Simulation summary

- NaBaPdH3 (space group P63/mmc): GW (G0W0 from r²SCAN) theoretical band-gap energy 2.69 eV
- PbTl3Rb3Cl8 (space group #166): r²SCAN+rVV10 theoretical band-gap energy 3.87 eV
- NiBa2N2 (space group #139): HSE06 theoretical band-gap energy 1.89 eV
- Rb2HgSe (space group Fm-3m): HSE06 theoretical band-gap energy 2.66 eV
- Ba4PSe2Br (space group #10): r²SCAN+rVV10 theoretical band-gap energy 0.74 eV
- Cu2Te2Se (space group #2): HSE06 theoretical band-gap energy 0.00 eV
- In2HfF6 (space group P-3m1): HSE06 theoretical band-gap energy 1.40 eV
- HfSe3 (hafnium triselenide) (space group #11): HSE06 theoretical band-gap energy 0.95 eV; vs expt.: optical gap = 1.02 eV (ZrSe3 type, diffuse reflectance spectroscopy)
- Cr2FeFrO8 (space group #147): HSE06 theoretical band-gap energy 3.25 eV
- Pt2CaO6 (space group #162): HSE06 theoretical band-gap energy 0.00 eV
- LuNaO2 (space group #166): r²SCAN theoretical band-gap energy 4.42 eV
- AgPd4W (space group #47): r²SCAN theoretical band-gap energy 0.00 eV
- Nb3CsSBr7 (space group #14): HSE06 theoretical band-gap energy 0.00 eV
- Cs(NH3)NH2 (space group Pnma): HSE06 theoretical band-gap energy 3.62 eV
- NiCu5Cl12 (space group #12): r²SCAN+U+rVV10 theoretical band-gap energy 1.39 eV
- Mg4P6N12Te (space group #217): GW (G0W0 from r²SCAN) theoretical band-gap energy 7.01 eV
- MnSrLi3N3 (space group #148): HSE06 theoretical band-gap energy 2.67 eV; vs expt.: band gap = 1.11 eV (powder, diffuse reflectance)
- Mn2RbCs3Cl9 (space group #164): HSE06 theoretical band-gap energy 0.00 eV
- RaMg2RuH8 (space group P42/mmc): HSE06 theoretical band-gap energy 3.24 eV
- Na7O6P (space group #72): HSE06 theoretical band-gap energy 2.97 eV
- VInPbCl6 (space group #149): HSE06 theoretical band-gap energy 1.84 eV
- PuAuK2O6 (space group #139): HSE06 theoretical band-gap energy 1.88 eV
- CaO (quicklime): GW (G0W0 from r²SCAN) theoretical band-gap energy 6.45 eV; vs expt.: optical gap = 6.9 eV (at an unstated temperature)
- Tl2HgPdCl6 (space group C2/m): HSE06 theoretical band-gap energy 2.67 eV
- PaOTeBr (space group #160): r²SCAN+rVV10 theoretical band-gap energy 0.47 eV
- Au5Y4La (space group #123): r²SCAN theoretical band-gap energy 0.00 eV
- Na2BeCl4 (sodium tetrachloroberyllate) (space group #62): HSE06 theoretical band-gap energy 7.00 eV
- Ga3Pd2Ba (space group #63): r²SCAN theoretical band-gap energy 0.00 eV
- scheelite-type lead(II) molybdate: HSE06 theoretical band-gap energy 3.74 eV
- RbPb2Nb3O10 (space group P4/mmm): HSE06 theoretical band-gap energy 2.47 eV; vs expt.: band gap = 2.6 eV
- BaWO4 (barium tungstate) (space group #11): HSE06 theoretical band-gap energy 3.90 eV
- K2NiS2 (space group Immm): HSE06 theoretical band-gap energy 2.59 eV